{"compound": "MoSn3S8", "space_group": "R-3m", "system": "-2.4% biaxial strain in the (11-20) plane", "method": "r2SCAN+rVV10", "net magnetic moment μ [Bohr magnetons per atom]": 0.17}
{"compound": "R8 Sn", "space_group": "R-3", "system": "at 2.5 GPa", "method": "PET-OMat-S (machine-learned potential)", "V/N [Å3/atom]": 30.3, "measured": "Sn (I41/amd) at ambient pressure: volume = 27.05 Å³/atom (diffraction)"}
{"compound": "SrCaTi2O6", "space_group": "Pmm2", "method": "MACE-MPA-0 (machine-learned potential)", "heat of formation [eV/atom]": -3.27}
{"compound": "hexagonal In1 La2", "space_group": "P63/mmc", "system": "+3% biaxial strain in the (0001) plane, other dimensions held", "method": "DFT-PBEsol", "DOS near EF (about ±0.2 eV) [states/eV per atom]": 1.610, "E_strain [meV atom⁻¹]": 18.49, "mean in-plane stress (negative in compression) [GPa]": 2.994}